1. HfRuI6 (hafnium ruthenium iodide) (space group P-31m), (0001) plane strained biaxially by -0.75%: r2SCAN+D3(BJ) calculated minimum direct band gap 1.444 eV
2. MgZnSSe (space group Pmm2), -1% biaxial strain in the (001) plane: LAK calculated minimum direct band gap 3.022 eV
3. MgIn2Se4 (space group I-42m): PBEsol calculated minimum direct band gap 0.972 eV
4. CsAuO2 (cesium gold oxide) (space group C2/m): RS-DDH calculated minimum direct band gap 3.552 eV, median energy of optical transitions 9.085 eV
5. Ca3Al2As4 (space group C2/c), -2.4% biaxial strain in the (010) plane: HSE06 calculated minimum direct band gap 1.603 eV, energy difference ΔE with respect to the unstrained lattice 10.58 meV atom⁻¹, half-trace of the in-plane stress tensor (compression negative) -3.069 GPa
6. Ga2S2Se (space group Cc): mTASK calculated minimum direct band gap 3.331 eV
7. h-BN (space group P63/mmc), +3% shear strain between [11-20] and [1-100]: HISS calculated minimum direct band gap 6.659 eV; vs measured: BN (hexagonal (h-BN), P63/mmc): smallest direct gap 6.4 eV (film, 300 K, photocurrent spectroscopy)
8. 3R-MoSe2 (space group R3m): rev-vdW-DF2 calculated minimum direct band gap 1.498 eV; vs measured: MoSe2 (2H, P63/mmc): smallest direct gap 1.6 eV
9. chalcopyrite LiInTe2 (space group I-42d), +2.4% biaxial strain in the (110) plane: B1WC calculated minimum direct band gap 2.095 eV; vs measured: unstrained LiInTe2 (chalcopyrite, I-42d): band gap 1.46 eV
10. PdNa2ClBr3 (space group Amm2): r2SCAN calculated minimum direct band gap 1.032 eV
11. HgBe4S5 (mercury beryllium sulfide) (space group I-4m2): PBE0 calculated minimum direct band gap 3.856 eV
12. ordered Mg0.2Cd0.8Se (space group R3m), (0001) plane strained biaxially by +2.4%: PBEsol calculated minimum direct band gap 0.614 eV
13. BTe (space group R-3m): rVV10 calculated minimum direct band gap 2.222 eV
14. PbBaBO3Br (space group P3), (0001) plane strained biaxially by -1.2%: Hartree-Fock calculated minimum direct band gap 11.27 eV
15. Mg2BaSb2O8 (space group R-3): PBEsol calculated minimum direct band gap 2.088 eV
16. Rb2PdF3Cl (space group Amm2), +4.5% shear strain between [001] and [010]: TASK calculated minimum direct band gap 2.429 eV
17. RbLiMg3O4 (rubidium lithium magnesium oxide) (space group Cm): HSE06 calculated minimum direct band gap 5.154 eV
18. CsLiSe (cesium lithium selenide) (space group P-6m2): HSE12 calculated minimum direct band gap 3.418 eV
19. Rb2NaLiS2 (space group P-4m2): evGW@r2SCAN calculated minimum direct band gap 5.318 eV
20. CuPt-ordered Ga0.5Al0.5As, biaxially strained by +1.5% in the (0001) plane, cell otherwise fixed: r2SCAN calculated minimum direct band gap 1.033 eV
21. ordered Cd0.25Hg0.25Zn0.5Se (space group P3m1), lattice parameters set to CdHgZn2S4 values: TASK calculated minimum direct band gap 1.659 eV
22. CsLiS (space group P-6m2): HSE06 calculated minimum direct band gap 3.292 eV
23. MgSrNI (space group P-3m1): r2SCAN calculated minimum direct band gap 1.637 eV
24. CsAlO2 (space group I41/amd): HSE06 calculated minimum direct band gap 6.141 eV
25. AgScBaS2Se (space group Cmcm), at 2 gigapascals: TASK calculated minimum direct band gap 2.056 eV
26. V2MoO8 (vanadium molybdenum oxide) (space group Cmm2), -1.5% uniaxial deformation along [010]: HSE12 calculated minimum direct band gap 3.125 eV
27. CdAg2GeS2Se2 (space group Fmm2), lattice parameters set to Ag2CdSiS2Se2 values: r2SCAN calculated minimum direct band gap 0.577 eV
28. AgYOSe (space group R-3m): PBEsol calculated minimum direct band gap 0.686 eV
29. MgIn2SeS2Te (space group P1), on the lattice of MgGa2SeS2Te: SOGGA11-X calculated minimum direct band gap 4.041 eV
30. Sc2ZnGeN4 (space group I-4), lattice parameters set to ZnSc2SnN4 values: HSE06 calculated minimum direct band gap 3.897 eV
31. Ca2MoO5 (calcium molybdenum oxide) (space group C2): HSEsol calculated minimum direct band gap 4.633 eV, polycrystalline shear modulus in the Voigt-Reuss-Hill approximation 32.64 GPa, VRH Young's modulus 86.67 GPa, Poisson's ratio νH in the Hill approximation 0.328, longitudinal wave velocity of the polycrystalline aggregate 5.921 km s⁻¹, aggregate shear-wave velocity VS 2.998 km s⁻¹
32. LaCu2InO4 (lanthanum copper indium oxide) (space group P-3m1), (0001) plane strained biaxially by +3%: HSE06 calculated minimum direct band gap 2.030 eV, energy difference ΔE with respect to the unstrained lattice 14.68 meV atom⁻¹, half-trace of the in-plane stress tensor (compression negative) 4.737 GPa